Crystal & Symmetry & System & Functional & Remark & Result & observed \\
\hline
Ga2AlN2P & Cm & neutral P interstitial, 24-atom cell, from the pure elements & LDA & doubtful: it includes the strain energy of another functional's geometry & E$_{form}$ 3.17 eV & - \\
AlAg & P4/mmm & - & optB88-vdW & doubtful: it includes the strain energy of another functional's geometry & mixing enthalpy (reference states: Al and Ag, both in space group Fm$\bar{3}$m) -5.821 meV/atom & - \\
BiSc$_{2}$SbSe$_{2}$Te$_{4}$ & Pm & - & PBEsol & - & conduction-band effective mass 0.39 m0 & - \\
Ge & P43212 & (001) surface, 5.3 Å film, hydrogen-capped & HSE06@PBE & - & theoretical band-gap energy 2.56 eV & - \\
Al6PSb4As & Pm & - & PET-OMat-S (machine-learned potential) & - & longitudinal sound speed in the polycrystalline material 5.022 km s⁻¹; isotropic aggregate V$_{S}$ 2.845 km s⁻¹; Debye temperature (elastic) 312.7 K & - \\
YHfZr$_{2}$ & Pmm2 & - & TPSS & - & DOS near E$_{F}$ (about ±0.4 eV) 1.062 states/eV per atom & - \\
rhombohedral indium oxide (0001) surface & - & 9.7 Å thick & PBEsol & - & mean nearest-neighbour (NN) spacing 2.075 angstrom; film thickness t from the outermost nuclear positions 7.352 angstrom; shortest interatomic distance 1.985 angstrom & - \\
WMoSi$_{4}$ & - & thin (100)-oriented layer, t$_{film}$ ≈ 8 Å, surface ∥ parent {001}_tet, As replacing the outermost Si & PBE & - & DOS near E$_{F}$ (about ±0.2 eV) 0.741 states/eV per atom & - \\
Hf$_{2}$GeSiO$_{8}$ & I$\bar{4}$m2 & neutral missing O atom (next to 1 Si), 36-atom host supercell & PBEsol & - & max. displacement of host atoms 0.237 angstrom & - \\
Cd$_{5}$S$_{4}$Se & R3m & - & r2SCAN & - & atomic volume 26.0 Å3/atom & - \\
rorisite (CaFCl) & P4/nmm & - & PBE0@PBE & - & theoretical largest energy gap near the Fermi level 8.166 eV; theoretical HOMO-LUMO gap 8.166 eV & - \\
TaWGe$_{2}$Si$_{2}$ (010) surface & Amm2 & 9.3 Å thick & PBEsol & - & surface energy 2.23 J/m^2 & - \\
HfTi2N3 & P2/m & neutral Ti vacancy (site 1 of 3), 24-atom cell & PBEsol & - & DOS near E$_{F}$ (about ±0.4 eV) 0.342 states/eV per atom & - \\
HfZrN2 & I41/amd & (001) surface, 9.1 Å film & rev-vdW-DF2 & - & DOS near E$_{F}$ (about ±0.2 eV) 0.416 states/eV per atom & - \\
Rb$_{2}$Sn$_{2}$O$_{3}$ & R$\bar{3}$m & - & PBEsol & - & theoretical band-gap energy 1.02 eV & - \\
NbWSe$_{4}$ & Cm & - & vdW-DF-cx & doubtful: it includes the strain energy of another functional's geometry & ΔE$_{f}$ -0.72 eV/atom & - \\
MoAl$_{2}$ & P4/mmm & neutral Al-on-Mo antisite, 36-atom host supercell & PBE & - & mean outward relaxation of the nearest neighbours around the defect 0.026 angstrom; max. displacement of host atoms 0.089 angstrom & - \\
yttrium tantalate (YTaO$_{4}$) & P2$_{1}$ & Hf on the Y site, sublattice concentration 1/4 & PBEsol & - & theoretical largest energy gap near the Fermi level 3.417 eV; theoretical HOMO-LUMO gap 0.000 eV & undoped YTaO4 (phase not stated): optical gap 5.0 eV (luminescence excitation spectrum) \\
BaSrZrTiO$_{6}$ & P4$_{2}$/m & vanadium on the Zr site, sublattice concentration 1/4 & B3LYP & doubtful & theoretical largest energy gap near the Fermi level 3.026 eV & - \\
MgCd$_{2}$ZnS$_{4}$ (11$\bar{2}$0) surface & P3m1 & 4.0 Å thick & PW91 & - & ionisation energy 6.40 eV & - \\
CoCu (001) surface & P2/m & 18.2 Å thick & PBEsol & - & vacuum work function 5.02 eV & - \\
Cr$_{4}$S$_{3}$Se$_{3}$ & R3 & - & r2SCAN & - & largest local spin magnetic moment μ$_{spin}$ 2.982 Bohr magnetons & - \\
PtPd2NiSi4 & Pm & neutral Si vacancy (site 3 of 4), 32-atom cell & PBE & - & mean outward relaxation of the nearest neighbours around the defect 0.038 angstrom; max. displacement of host atoms 0.110 angstrom & - \\
B2 potassium chloride (110) surface & - & 16.3 Å thick & r2SCAN & - & theoretical band-gap energy 5.06 eV & bulk KCl (Fm-3m): band gap 8.4 eV (direct) \\
fcc cobalt & - & - & SevenNet-l3i5 (machine-learned potential) & - & atomic volume 10.9 Å3/atom & volume 11.17 Å³/atom (diffraction) \\
Pt$_{4}$O$_{4}$SeS$_{3}$ & P3m1 & freestanding sheet, 2L & r2SCAN+rVV10 & - & cleaving energy 1.00 J/m^2 & - \\
Hf$_{3}$S$_{5}$Se & R3 & - & PET-OMat-S+D3(BJ) (machine-learned potential) & without LO-TO splitting & highest phonon wavenumber at q = 0 (without LO–TO splitting) 323 cm⁻¹ & - \\
RuAl2 & I4/mmm & - & PBE & - & atomic volume 14.1 Å3/atom & - \\
Zn$_{2}$SSe & P3m1 & neutral missing Zn atom (next to 1 S and 3 Se), 36-atom supercell at -3% (0001) epitaxial strain & HSE06 & - & theoretical largest energy gap near the Fermi level 1.953 eV; theoretical HOMO-LUMO gap 0.514 eV; net spin magnetisation per cell 2 Bohr magnetons; largest local spin magnetic moment μ$_{spin}$ 0.294 Bohr magnetons & - \\
C54-titanium disilicide & - & - & PBEsol & - & atomic volume 13.8 Å3/atom & volume 14.14 Å³/atom (diffraction) \\
Au$_{5}$Ag (110) surface & C2/m & 8.2 Å thick & MACE-MPA-0 (machine-learned potential) & - & surface energy 0.92 J/m^2 & - \\
InGa$_{3}$S$_{4}$ & P3m1 & Cl on the S site (site 1 of 4), dopant: Cl, 2.78% & PBE+D3(BJ) & - & cell parameter a 3.669 angstrom; c 15.53 angstrom; average distance from the impurity site to the 3 nearest atoms 2.546 angstrom; volume change per atom 0.359 % & - \\